Simulation summary

GaAlP₂ (P3m1), external pressure of 10 GPa by RPBE -> V/N 19.2 A^3/atom
orthorhombic lanthanum titanium trioxide (Pnma), biaxial ε∥ = -1.5%, (001) plane by DFT (PBEsol) (remark: doubtful: the average over energy may be far from the value at the Fermi level itself, and can even change the other way) -> mean density of states in a window of roughly ±0.4 eV centred on EF 0.427 states/eV per atom
312 MAX phase Ti₃C₂Ge, external pressure of 1.5 GPa by DFT (PBEsol) -> V/N 11.9 A^3/atom
YPb₃ (Pm3̄m) by PET-MAD-S 1.6 (machine-learned potential) -> V/N 28.8 A^3/atom [measured: volume = 27.89 Å³/atom (diffraction)]
Pd₃Ni₃Mn₂N₂ (P4mm) by MACE-MPA-0 (machine-learned potential) -> frequency of the lowest Γ-point optical mode (negative values denote imaginary frequencies) 38.38 cm^-1
IrSi₂ (Fm3̄m), uniaxial strain ε = +1.2% along [001] by r2SCAN meta-GGA -> mean density of states in a window of roughly ±0.2 eV centred on EF 0.319 states/eV per atom, mean Fermi velocity ⟨vF⟩ 8.636 10⁵ m/s, energy relative to the unstrained structure 0.026 meV atom⁻¹, σ (uniaxial, tension positive) 0.220 GPa
TaNbP₂ (Imm2) by DFT (PBE) -> longest Ta bond length in the first coordination shell 2.544 angstrom
PtAuIn2Ge2 (R-3m), -0.8% uniaxial strain along [11-20] by SevenNet-l3i5 (machine-learned potential) -> energy relative to the unstrained structure 0.150 meV atom⁻¹, σ (uniaxial, tension positive) -0.268 GPa